First-principles data

With DFT (r2SCAN), we obtain for a H dopant on a F site (H(F)) in CaCrF4 [I4/mcm] (substitution level 1/16) a unit-cell parameter a of 5.424 angstrom, a cell parameter along the c axis of 10.55 angstrom, a mean nearest-neighbor distance dNN of the dopant site of 1.758 angstrom and a relative change in mean atomic volume of -0.556 %. With DFT (PBEsol), we obtain for CaF2 [Pnma] a unit-cell parameter a of 5.904 angstrom, a unit-cell edge length b of 3.564 angstrom, a cell parameter along the c axis of 6.952 angstrom, a crystal density of 3.545 g/cm^3, a mean nearest-neighbor separation of 2.299 angstrom and a shortest interatomic distance d_min of 2.285 angstrom. As measured, it has a = 6.018, b = 3.614, c = 7.023 Å (single crystal, single-crystal X-ray diffraction, on the paper's own axes). As measured, CaF2 (cubic, Fm-3m) has a density of 3.18 g/cm³ (293 K). Calculations on a two-dimensional crystal of VSe2 with DFT (PBE) yield a unit-cell parameter a of 3.348 angstrom and a thickness excluding van der Waals radii of 3.160 angstrom. Calculations on Ag substituting for Pd in PtPdSi [F-43m] (1 in 8) with DFT (r2SCAN) yield a unit-cell parameter a of 5.711 angstrom, an avg. dopant–NN distance (4 neighbors) of 2.530 angstrom and a relative change in mean atomic volume of 0.999 %.